Computed values

| crystal | space group | system | experiment | functional | remark | result |
|---|---|---|---|---|---|---|
| NaCl-type strontium sulfide | - | - | zone-centre TO phonon = 194 cm⁻¹ (NaCl type) | PBEsol | without LO-TO splitting | highest-frequency Γ mode without LO–TO splitting 185 cm⁻¹ |
| cubic Pb2Si | Fm-3m, No. 225 | - | - | PET-MAD-S 1.6 (machine-learned potential) | - | volume 29.3 Å3/atom |
| tetragonal Cd3V | I4/mmm, No. 139 | in the unit cell of VAl3 | - | PBEsol | - | magnetization M 0.61 Bohr magnetons per atom |
| ZrO2 | P42/nmc | +1% uniaxial strain along [110] | unstrained ZrO2 (P42/nmc): volume = 11.13 Å³/atom (diffraction) | PET-OMat-S (machine-learned potential) | - | volume 11.6 Å3/atom |
| w-BN | P63mc | +1.6% biaxial strain in the (11-20) plane, other dimensions held | BN (hexagonal layered, P63/mmc): smallest direct gap = 6.36 eV (film, 300 K, photocurrent excitation spectroscopy) | HSE06@PBE | - | theoretical minimum direct band gap 9.761 eV |
| trigonal Al2Si2Sr | P-3m1, No. 164 | - | a = 4.19, c = 7.429 Å (trigonal CaAl2Si2-type, powder XRD) | PBEsol | - | cell parameter a 4.175 Å; cell parameter along the c axis 7.324 Å; ρ_calc 2.970 g/cm³; mean NN distance 2.642 Å |
| tetragonal AsB3N2 | I-4m2, No. 119 | +0.8% biaxial strain parallel to (001) | - | PBEsol | - | VRH shear modulus G 217.9 GPa; modulus of elasticity (Hill average) 503.5 GPa; C11 537.6 GPa; C12 54.38 GPa; C13 127.4 GPa |
| HfAu2Al | Fm-3m | - | - | PET-OMAD-S (machine-learned potential) | - | lowest zone-center optical phonon frequency (negative if imaginary) 80.14 cm⁻¹ |
| L12 Ag3Au | - | - | - | PBEsol | - | DOS near EF (about ±0.4 eV) 0.269 states/eV per atom; VRH shear modulus G 35.68 GPa; modulus of elasticity (Hill average) 98.23 GPa; frequency of the highest optical mode at Γ in the computed cell 172.8 cm⁻¹; mixing energy relative to Au and Ag in the Fm-3m structure -45.74 meV/atom; polycrystalline Poisson's ratio ν (Hill average) 0.377 |
| Nb | Im-3m | - | - | r2SCAN | doubtful | DOS near EF (about ±0.4 eV) 1.349 states/eV per atom |
| trigonal Al3Cu2 | P-3m1, No. 164 | - | - | EAM (force field) | - | volume 13.7 Å3/atom |
| hcp lutetium | - | - | volume = 29.69 Å³/atom (diffraction) | PBE | - | volume 29.1 Å3/atom |
| trigonal MgSe2Zn | P3m1, No. 156 | - | - | LDA | - | theoretical VBM–CBM gap 1.59 eV |
| 2H-copper scandium oxide | P63/mmc, No. 194 | - | - | PBEsol | - | C33 395.6 GPa; C44 19.23 GPa; polycrystalline Poisson's ratio ν (Hill average) 0.358; polycrystalline longitudinal elastic wave velocity vl 6.746 km/s; transverse elastic wave velocity in the polycrystal 3.171 km/s; elastic-constant Debye temperature TD 457.6 K |
| K2Te | Fm-3m | - | - | PBEsol | doubtful | directionally averaged hole effective mass (harmonic mean) 2.435 m_0 |
| trigonal Al3NP2 | P3m1, No. 156 | -0.8% biaxial strain parallel to (11-20) | - | r2SCAN | - | strain perpendicular to the (11-20) plane 0.594 % |
| 3R-copper aluminum oxide | - | - | volume = 10.04 Å³/atom (diffraction) | PBEsol | - | volume 9.9 Å3/atom |
| rhombohedral BInNSb | R3m, No. 160 | - | - | HSE06 | - | theoretical VBM–CBM gap 0.00 eV |
| RbLaO2 | R-3m | at 7.5 GPa | - | HSE06@PBE | - | theoretical minimum direct band gap 4.668 eV |
| cubic GeHfNi | F-43m, No. 216 | - | - | SCAN | - | volume 16.1 Å3/atom |
| zinc blende ZnS | F-43m, No. 216 | +3% biaxial strain in (001), no Poisson relaxation | - | PBEsol | - | mean NN distance 2.364 Å; shortest S nearest-neighbour distance 2.364 Å; largest S–ligand distance in the first coordination shell 2.364 Å |
| AlB2-type TaB2 | P6/mmm | - | a = 3.088, c = 3.226 Å (hexagonal), density = 12.58 g/cm³ | PBEsol | - | cell parameter a 3.085 Å; cell parameter along the c axis 3.286 Å; ρ_calc 12.42 g/cm³; mean NN distance 1.995 Å; mean bond length at the Ta site for 12-fold coordination 2.423 Å |
| rock salt rubidium iodide | Fm-3m, No. 225 | - | RbI (Fm-3m): highest zone-centre phonon = 76 cm⁻¹ (film, far-infrared transmission) | PBEsol | without LO-TO splitting | highest-frequency Γ mode without LO–TO splitting 74 cm⁻¹ |
| cubic perovskite cesium cadmium fluoride | Pm-3m, No. 221 | +2% biaxial strain parallel to (001) | - | PBEsol | - | volume 18.3 Å3/atom |
| antifluorite lithium telluride | - | - | - | HSE06@PBE | - | theoretical VBM–CBM gap 3.10 eV |
| rhombohedral Al3As4Ga | R3m, No. 160 | - | - | PBEsol | - | K0 72 GPa |
| rhombohedral BiCsSe2 | R-3m, No. 166 | - | - | PET-OMAD-S (machine-learned potential) | - | K0 31 GPa |
| tetragonal MgO2Zn | P4/mmm, No. 123 | +1.6% biaxial strain parallel to (110) | - | PBEsol | - | strain perpendicular to the (110) plane -1.334 % |
| face-centered cubic platinum | - | - | - | BLYP | - | DOS near EF (about ±0.4 eV) 1.653 states/eV per atom |
| tetragonal AlBP2 | P-4m2, No. 115 | - | - | GW (G0W0@PBEsol) | - | theoretical VBM–CBM gap 1.27 eV |
| cubic vanadium(II) fluoride | Fm-3m, No. 225 | - | - | LDA | - | DOS near EF (about ±0.2 eV) 0.660 states/eV per atom; average band velocity magnitude at EF 1.901 10⁵ m/s; electron spin polarization in an energy window around EF 100 %; maximum local spin moment 2.547 Bohr magnetons |
| PbSb2O6-type calcium metaantimonate | P-31m, No. 162 | - | - | PBEsol | - | electron effective mass 0.39 m_0 |